orthorhombic CoNbP (space group Pnma), (100) face, d$_{slab}$ = 6.1 Å by r²SCAN+rVV10 -> work function 4.74 eV
Zn$_{4}$Pd$_{5}$Pt$_{4}$, (110)-cut slab, thickness ≈ 14 Å, indices referred to the ordered cell, Au substituted for the outermost Pt by HSE06 hybrid DFT -> work function 4.67 eV
tetragonal CoCrV$_{4}$ (space group P4/mmm), (110) face, d$_{slab}$ = 8.2 Å by r2SCAN meta-GGA -> work function 4.63 eV
orthorhombic InTa$_{2}$Se$_{2}$S$_{2}$ (space group Imm2), (100) face, d$_{slab}$ = 5.1 Å by r2SCAN meta-GGA (remark: doubtful) -> work function 4.47 eV
monoclinic RhAsP (space group P2$_{1}$), (001) face, d$_{slab}$ = 13.7 Å by DFT (PBEsol) -> work function 4.96 eV
monoclinic Sn$_{4}$Pd$_{2}$La$_{3}$ (space group C2/m), (010) face, d$_{slab}$ = 7.0 Å by HSE06 hybrid DFT -> work function 3.70 eV
trigonal RuNb$_{2}$ (space group P$\bar{3}$m1), (11$\bar{2}$0) face, d$_{slab}$ = 6.7 Å by MS-PBEl -> work function 4.38 eV
orthorhombic RhTi$_{7}$ (space group Immm), (100) face, d$_{slab}$ = 7.7 Å by BEEF-vdW -> work function 3.65 eV
orthorhombic Cu$_{2}$Y$_{3}$ (space group Cmmm), (100) face, d$_{slab}$ = 8.9 Å by HSE06 hybrid DFT -> work function 3.10 eV
tetragonal Zn$_{5}$Pd$_{4}$Rh (space group P4/mmm), (101) face, d$_{slab}$ = 8.9 Å by r2SCAN meta-GGA -> work function 4.28 eV
tetragonal SnNbTa (space group I4mm), (100) face, d$_{slab}$ = 8.8 Å by r2SCAN meta-GGA -> work function 3.94 eV
tetragonal ordered InP$_{0.8}$As$_{0.2}$ (space group I$\bar{4}$), (100) face, d$_{slab}$ = 4.7 Å by r2SCAN meta-GGA -> work function 4.45 eV
tetragonal Bi$_{2}$CoTi$_{4}$ (space group I4/mcm), (101) face, d$_{slab}$ = 4.4 Å by DFT-LDA -> work function 4.35 eV
cubic In$_{3}$Yb (space group Pm$\bar{3}$m), (111) face, d$_{slab}$ = 10.5 Å by MVS -> work function 3.89 eV
Bi2CuO4 (space group I4/mmm), (100) surface, 5.9 Å film by DFT (PBEsol) -> work function 4.70 eV; vs lab value: Bi2CuO4 (P4/ncc): work function 5.79 eV (film, UPS secondary-electron cutoff)
orthorhombic Zn$_{2}$AuLa (space group Cmcm), (001) face, d$_{slab}$ = 13.5 Å by BLYP -> work function 3.02 eV
rhombohedral barium bismuthate (space group R$\bar{3}$), (10$\bar{1}$0) face, d$_{slab}$ = 5.3 Å by DFT (PBEsol) -> work function 4.82 eV
La$_{3}$Ba, (11$\bar{2}$0)-cut slab, ~11 Å thick, outermost Ba replaced by Ca by HSE06 hybrid DFT -> work function 2.89 eV
SrPtGa3 (space group Cmcm), (100) surface, 6.3 Å film by GAM -> work function 3.78 eV
Co$_{5}$Cr, (100)-cut slab, slab thickness ca. 7 Å, Miller indices {110} in the underlying cubic lattice, Fe substitution at the outermost Co positions by DFT-LDA (remark: doubtful) -> work function 4.10 eV
monoclinic ordered Ga$_{0.5}$Al$_{0.5}$BP$_{2}$ (space group Cm), (010) face, d$_{slab}$ = 5.2 Å by r2SCAN meta-GGA -> work function 5.54 eV
orthorhombic CoRu$_{5}$Sc$_{6}$ (space group Immm), (001) face, d$_{slab}$ = 6.7 Å by r2SCAN meta-GGA -> work function 4.29 eV
SnGaMn, (001)-cut slab, ~12 Å thick, outermost Sn replaced by Ge by HSE06 hybrid DFT (remark: doubtful) -> work function 4.74 eV
tetragonal UPS (space group P4/nmm), (100) face, d$_{slab}$ = 7.4 Å by PBEsol+SOC -> work function 4.00 eV